Calculated properties

Calculations on tetragonal CaAgSbO4 (I-4, no. 82) with DFT-HSE06 yield an enthalpy of formation of -1.50 eV atom⁻¹.
Calculations on rhombohedral Bi6O8S (R-3, no. 148) with optPBE-vdW yield an enthalpy of formation of -1.27 eV atom⁻¹.
Calculations on monoclinic Ba2CN2Br2 (C2/m, no. 12) with DFT-HSE06 yield an enthalpy of formation of -1.58 eV atom⁻¹.
Calculations on orthorhombic ordered CdS0.4Te0.6 (Imm2, no. 44) with PET-OMat-S+D3(BJ) (machine-learned potential) yield an enthalpy of formation of -0.46 eV atom⁻¹.
Calculations on monoclinic ordered In0.75Al0.25Sb0.5As0.5 (C2, no. 5) with r2SCAN+SOC yield an enthalpy of formation of -0.34 eV atom⁻¹.
With DFT-PBEsol, we obtain for monoclinic YN2 (C2/c, no. 15) an enthalpy of formation of -0.97 eV atom⁻¹.
Calculations on orthorhombic TaWNb2P4 (Fmm2, no. 42) with PET-OMat-S (machine-learned potential) yield an enthalpy of formation of -0.83 eV atom⁻¹.
Calculations on rhombohedral CaCdBr2 (R-3m, no. 166) with r2SCAN+rVV10+SOC yield an enthalpy of formation of -1.63 eV atom⁻¹.
With PET-OMat-S (machine-learned potential), we obtain for orthorhombic Ag2In3Sn (Fmm2, no. 42) an enthalpy of formation of -0.04 eV atom⁻¹.
With DFT-r2SCAN, we obtain for Mg3NF3 (Pm-3m) an enthalpy of formation of -2.86 eV atom⁻¹.
Experiment gives LaAl3 (P63/mmc) a formation enthalpy of -176 kJ/mol (powder, direct calorimetry). With optB88-vdW, we obtain for Ni3Sn-type LaAl3 (P63/mmc) an enthalpy of formation of -0.50 eV atom⁻¹.
Calculations on AgAl2AsSe2 (I-4m2) with r2SCAN+SOC yield an enthalpy of formation of -0.68 eV atom⁻¹.
With BEEF-vdW, we obtain for hexagonal Ti4SbN2S (P-6m2, no. 187) an enthalpy of formation of -1.27 eV atom⁻¹.
Calculations on Ni8Al3C (P422) with PET-OMat-S (machine-learned potential) yield an enthalpy of formation of -0.04 eV atom⁻¹.
Calculations on orthorhombic Sc3InO4Cl2Br2 (Fmm2, no. 42) with HSE06+D3(BJ) yield an enthalpy of formation of -2.74 eV atom⁻¹.
Calculations on rhombohedral ordered In0.75Ga0.25P0.25Sb0.75 (R3m, no. 160) with PET-OMat-S (machine-learned potential) yield an enthalpy of formation of -0.11 eV atom⁻¹.
Calculations on tetragonal CuZnHgBSe4 (I-4, no. 82) with MACE-MPA-0 (machine-learned potential) yield an enthalpy of formation of -0.27 eV atom⁻¹.
With DFT-HSE06, we obtain for tetragonal MgSc2Hf (P4/mmm, no. 123) an enthalpy of formation of -0.04 eV atom⁻¹.
Calculations on monoclinic BaMg2Sb2 (C2/c, no. 15) with DFT-PBEsol yield an enthalpy of formation of -0.69 eV atom⁻¹.
Calculations on BaPtAlSn2 (Imm2) with r2SCAN+SOC (remark: doubtful: it includes the strain energy of another functional's geometry) yield an enthalpy of formation of -0.73 eV atom⁻¹.
With BEEF-vdW, we obtain for trigonal TiVTaS6 (P3m1, no. 156) (remark: doubtful: it relaxed to a cell whose proportions differ from the given one's by over 8%) an enthalpy of formation of -1.10 eV atom⁻¹.
With DFT-HSE06, we obtain for ZrTiIr (Imma) (remark: doubtful: it includes the strain energy of another functional's geometry) an enthalpy of formation of -0.89 eV atom⁻¹.
Calculations on trigonal LiRhS2 (P-3m1, no. 164) with DFT (LDA) yield an enthalpy of formation of -0.98 eV atom⁻¹.
With rev-vdW-DF2, we obtain for trigonal ZrWSSe3 (P3m1, no. 156) an enthalpy of formation of -0.90 eV atom⁻¹.
With r2SCAN+rVV10, we obtain for orthorhombic ScZnRhO4 (Imma, no. 74) an enthalpy of formation of -2.22 eV atom⁻¹.
With DFT-HSE06, we obtain for trigonal Ti5NbAl2C4 (P3m1, no. 156) an enthalpy of formation of -0.91 eV atom⁻¹.
Calculations on tetragonal NiPtAl2 (I-4m2, no. 119) with MACE-MPA-0 (machine-learned potential) yield an enthalpy of formation of -0.75 eV atom⁻¹.
Calculations on Ti2Pt (I4/mmm) with PET-OMat-S (machine-learned potential) yield an enthalpy of formation of -0.70 eV atom⁻¹.
Calculations on orthorhombic ordered MgS0.5Se0.25Te0.25 (Amm2, no. 38) with SevenNet-0+D3(BJ) (machine-learned potential) yield an enthalpy of formation of -1.23 eV atom⁻¹.
Calculations on trigonal MgLuCuP2 (P3m1, no. 156) with DFT-PBEsol yield an enthalpy of formation of -0.89 eV atom⁻¹.
Calculations on monoclinic HgBeZn2S2Se2 (P2, no. 3) with r2SCAN-L yield an enthalpy of formation of -0.68 eV atom⁻¹.
With DFT (LDA), we obtain for trigonal La3Sn2Ga (P-3m1, no. 164) an enthalpy of formation of -0.62 eV atom⁻¹.